Within DFT-LDA, the (010) surface of CdZnO2 (Cm) (8.5 Å film) is found to have an E_vac − E_VBM of 6.09 eV.

GaInN5Sc3 (Cm) was studied in GGA-PBE, where its one-third of the trace of the high-frequency dielectric tensor equals 9.799.

Within GGA-PBEsol, the (100) surface of Ni4GeSi (Pmn21) (7.5 Å film) is found to have a surface energy per unit area of 1.98 J m⁻².

a (001)-oriented silicon surface (C2/m) (11.0 Å slab, dangling bonds saturated with H) was studied in GGA-PBEsol, where its EA equals 4.00 eV.

Ni2Pd (Immm) was studied in BLYP, where its magnetic moment per atom equals 0.57 Bohr magnetons per atom.

GdCo5 (P6/mmm) was studied in GGA-PBEsol, where its volume per atom equals 13.2 A^3/atom. Measurements on GdCo5 (P6/mmm) find a volume of 14.12 Å³/atom (diffraction).

Mo substituting for Zr in AuBe5-type ZrNi5 (F-43m) (1 in 4) was studied in GGA-PBE, where its electronic density of states near the Fermi level (within about 0.4 eV) equals 1.083 states/eV per atom and its largest local spin magnetic moment μ_spin equals 0.001 μ_B.

Within DFT-LDA, LaMnCoGe (R3m) is found to have an electronic density of states near the Fermi level (within about 0.4 eV) of 0.851 states/eV per atom, a spin polarization around the Fermi energy of -10.33 % and a largest local spin magnetic moment μ_spin of 2.006 μ_B.

A sheet of yttrium monochloride (R-3m) (layer count 1) was studied in r2SCAN+rVV10, where its vacuum work function equals 4.83 eV.

a (10-10)-oriented hexagonal indium nitride surface (6.1 Å slab) was studied in HSEsol, where its calculated bandgap energy equals 1.36 eV. In the lab, bulk InN (P63mc) shows a band gap of 0.7 eV (photoluminescence).

Within DFT-LDA, a (11-20)-oriented ordered SnSe0.5Te0.5 surface (R-3m) (8.7 Å slab) is found to have a calculated lowest direct band-gap energy E_dir of 0.611 eV.

ordered Mg0.25Zn0.75S (Pmn21) was studied in PBE+D3(BJ), where its calculated bandgap energy equals 2.76 eV. In the lab, Mg0.25Zn0.75S (alloy, P63mc) shows a band gap of 3.95 eV (film, 300 K, optical transmission).

Within SevenNet-0 (machine-learned potential), ordered ZnS0.6Te0.4 (C2) (remark: without LO-TO splitting) is found to have an ω_max(Γ) of 246 cm^-1.

Within WC, InIrLi2 (F-43m) is found to have an electronic density of states near the Fermi level (within about 0.4 eV) of 0.318 states/eV per atom.

a (110)-oriented fcc titanium surface (5.7 Å slab) was studied in GGA-PBE (remark: doubtful: it includes the strain energy of another functional's geometry), where its surface energy per unit area equals 2.09 J m⁻². When Ti (phase not stated) is measured, the mean surface energy is 1.7 J/m² (high temperature, printed temperature unit doubtful).

Within r²SCAN, Al2As6Ga3In (Pm) is found to have a mean bond length at the In site for 4-fold coordination of 2.592 Å and a mean bond length at the Ga site for 4-fold coordination of 2.468 Å.

SrGaSiH (P3m1) was studied in r²SCAN (remark: doubtful), where its average nearest-neighbor distance equals 2.101 Å and its smallest interatomic separation equals 1.744 Å.

Within DFT-LDA, a sheet of ordered Hf0.8Zr0.2Se2 (C2/m) (2-layer stack) is found to have an EA of 5.39 eV.

Within r²SCAN, a neutral carbon monovacancy (site 1 of 2) in ordered Ge0.5Si4.5C (P1) (24-atom simulation cell) is found to have a mean outward displacement of first-shell atoms from the defect site of -0.265 Å and a maximum host-atom displacement of 1.814 Å.

orthorhombic PtSi (Pnma) was studied in r²SCAN, where its electronic density of states near the Fermi level (within about 0.4 eV) equals 0.234 states/eV per atom.

Within PBE+D3(BJ), a (110) film of ordered Cd0.5Zn0.5Te (roughly 9 Å in thickness, outermost Te sites occupied by S) is found to have an EA of 4.38 eV.

a (010)-oriented Ge2N2O surface (Cmc21) (11.7 Å slab) was studied in HSE, where its E_vac − E_VBM equals 7.48 eV.

Within HSE06@PBE, a sheet of boron nitride (P-6m2) (4-layer stack) is found to have a calculated bandgap energy of 5.68 eV. Experiment gives BN (P-6m2) an optical gap of 5.83 eV (film, 1 layer, UV-vis absorption).

Within DFT-LDA, Se substituting for N in zinc-blende GaN (F-43m) (1 in 16) (remark: doubtful) is found to have an energy of substitution of 3.06 eV.

tantalum nitride (P63/mmc) was studied in GGA-PBE, where its cell parameter a equals 2.920 Å, its c-axis length equals 5.918 Å, its ρ equals 14.82 g/cc, its average nearest-neighbor distance equals 2.243 Å and its smallest interatomic separation equals 2.243 Å. In experiments on it, a = 3.048, c = 4.918 Å (diffraction). In experiments on TaN (hexagonal, P-62m), the density is 14.1 g/cm³ (directly measured, not X-ray density).

Within GGA-PBEsol, ZnIn2TeSe3 (Cm) is found to have a volume per atom of 28.3 A^3/atom.

Within HSEsol, a sheet of SeTeTi is found to have a calculated bandgap energy of 0.62 eV.

Within HSE06@PBE, a sheet of monoclinic indium monoselenide (3-layer stack) is found to have an EA of 3.90 eV. Measurements on InSe (layered, R3m) find an electron affinity of 4.45 eV (few layers).

Within GGA-PBE, a (0001)-oriented Ga2Li3 surface (R-3m) (18.4 Å slab) is found to have an electronic density of states near the Fermi level (within about 0.2 eV) of 0.353 states/eV per atom.

Within r²SCAN, Ga3BP4 (P-43m) is found to have an electron effective mass of 0.27 m₀.

An aluminum dopant on a lead site in L12 PbPt3 (Pm-3m) (1 out of 8) was studied in PET-OMAD-S (machine-learned potential), where its energy of substitution equals -2.30 eV.

C3Hf2NTi2 (R-3m) was studied in PET-OMAD-S (machine-learned potential), where its Hill shear modulus equals 176.1 GPa, its isotropic Young's modulus in the Voigt–Reuss–Hill (VRH) scheme equals 425.4 GPa, its elastic modulus C11 equals 474.4 GPa, its elastic modulus C12 equals 124.7 GPa, its elastic modulus C13 equals 134.4 GPa and its elastic modulus C33 equals 445.8 GPa.